Computed values

indium tin arsenide InSn$_2$As (Pmmn, orthorhombic), (101) facet
functional: r2SCAN+rVV10
E$_{vac}$ − E$_F$: 4.4 eV

molybdenum manganese carbide MoMn$_2$C (Cmcm, orthorhombic), (112) facet, NSP calculation
functional: GGA-PBEsol
E$_{vac}$ − E$_F$: 4.7 eV

gallium vanadium oxide GaVO$_2$ (R-3m, rhombohedral), (01-15) facet
functional: r²SCAN
E$_{vac}$ − E$_F$: 3.8 eV

intermetallic SrSc$_4$Pd$_5$ (001) surface (P4/mmm, tetragonal)
functional: r²SCAN
E$_{vac}$ − E$_F$: 2.4 eV

Sc2PdGe (P21/m), (012) surface
functional: r²SCAN
E$_{vac}$ − E$_F$: 4.1 eV

Sc3GeSe2 (Immm), (103) surface
functional: r²SCAN
E$_{vac}$ − E$_F$: 3.4 eV

yttrium chromium nickel silicide Y$_2$CrNiSi$_4$ (Pmmn, orthorhombic), (016) facet
functional: r²SCAN
E$_{vac}$ − E$_F$: 4.1 eV

TiCo2As (Fm-3m), (211) surface
functional: r²SCAN
E$_{vac}$ − E$_F$: 4.1 eV

kagome iron monostannide (10-10) surface
functional: r²SCAN
E$_{vac}$ − E$_F$: 4.3 eV
experiment: FeSn (hexagonal kagome (alternating Fe3Sn and Sn2 layers), P6/mmm): work function = 4.1 eV (film, (0001) face, secondary electron cut-off photoemission)

thallium nickel telluride TlNi$_2$Te$_2$ (I4/mmm, tetragonal), (101) facet
functional: r²SCAN
E$_{vac}$ − E$_F$: 4.2 eV

intermetallic Fe$_2$CoNi (111) surface (Fm-3m, cubic)
functional: r²SCAN
E$_{vac}$ − E$_F$: 4.2 eV

D03 Ta$_3$W (110) surface
functional: r²SCAN
E$_{vac}$ − E$_F$: 4.8 eV

IrGe (Pnma), (010) surface
functional: r²SCAN
E$_{vac}$ − E$_F$: 4.8 eV

MoCo (P4/mmm), (101) surface
functional: r²SCAN
E$_{vac}$ − E$_F$: 4.9 eV

yttrium thorium iron carbide Y$_2$ThFeC$_3$ (P4/mmm, tetragonal), (112) facet
functional: r²SCAN
E$_{vac}$ − E$_F$: 2.7 eV

intermetallic HfTi$_2$Ni$_9$ (0001) surface (P6$_3$/mmc, hexagonal), NSP calculation
functional: r²SCAN
E$_{vac}$ − E$_F$: 5.1 eV